ordered Ba0.25Ca0.75S (space group P4/mmm), with the lattice vectors of BaSr3S4
functional: SevenNet-l3i5 (machine-learned potential)
compression modulus: 30 GPa

LuCuMgAs2 (space group P3m1)
functional: PET-MAD-S 1.6 (machine-learned potential)
compression modulus: 66 GPa

Ti6Ga2S (space group Fm-3m)
functional: DFT (PBEsol)
compression modulus: 125 GPa

Mn2Pd5Si (space group Pbam)
functional: MACE-MPA-0 (machine-learned potential)
remark: not the ground state
compression modulus: 157 GPa

Ta3Mo4 (space group I4/mmm)
functional: EAM (force field)
compression modulus: 225 GPa

Lu5Ru4In (space group P4/mmm), on the lattice of Sc5Ru4In
functional: PET-OMat-S (machine-learned potential)
compression modulus: 161 GPa

Ti4CrN4 (space group I4/m)
functional: PET-OMat-S (machine-learned potential)
compression modulus: 181 GPa

TiTaRe3 (space group Fmm2)
functional: MACE-MPA-0 (machine-learned potential)
compression modulus: 299 GPa

Co3AgCu4 (space group P2/m)
functional: EAM (force field)
compression modulus: 129 GPa

Li2SrCrO4 (space group I-42m)
functional: LC-ωPBE
compression modulus: 91 GPa

TaCo2In (space group P4/mmm)
functional: PET-OMat-S (machine-learned potential)
compression modulus: 145 GPa

ZrWCoSi2 (space group I-4m2)
functional: MACE-MPA-0 (machine-learned potential)
compression modulus: 165 GPa

Ni2Mo (space group P6_3/mmc)
functional: SevenNet-0 (machine-learned potential)
compression modulus: 241 GPa

CaLa5S8 (space group I-4)
functional: hybrid DFT (HSE06)
compression modulus: 72 GPa

Zr2TiS6 (space group P-31m)
functional: r²SCAN+rVV10
compression modulus: 40 GPa

ordered Cs0.25Rb0.75GdSe2 (space group R-3m)
functional: HSE12
compression modulus: 37 GPa

YPdSi (space group P6_3/mmc)
functional: DFT (PBEsol)
compression modulus: 108 GPa

Co4PdCu (space group P-6)
functional: DFT (LDA)
compression modulus: 243 GPa

In3Al2N3As2 (space group Cm)
functional: PET-OMat-S (machine-learned potential)
compression modulus: 90 GPa

Bi2S3 (bismuth trisulfide) (space group P2_1/m)
functional: MACE-MPA-0 (machine-learned potential)
compression modulus: 22 GPa
experiment: Bi2S3 (Pnma): bulk modulus = 36.6 GPa (pressure-volume equation of state)

SnAl2C (space group R-3m)
functional: DFT (PBEsol)
compression modulus: 104 GPa

BeNa2GeO4 (space group I-4)
functional: SevenNet-0 (machine-learned potential)
compression modulus: 79 GPa

Sc5Ag4Cd (space group P4/mmm)
functional: DFT (r2SCAN)
compression modulus: 85 GPa

CsKMgPb (space group Amm2)
functional: DFT (PBEsol)
compression modulus: 12 GPa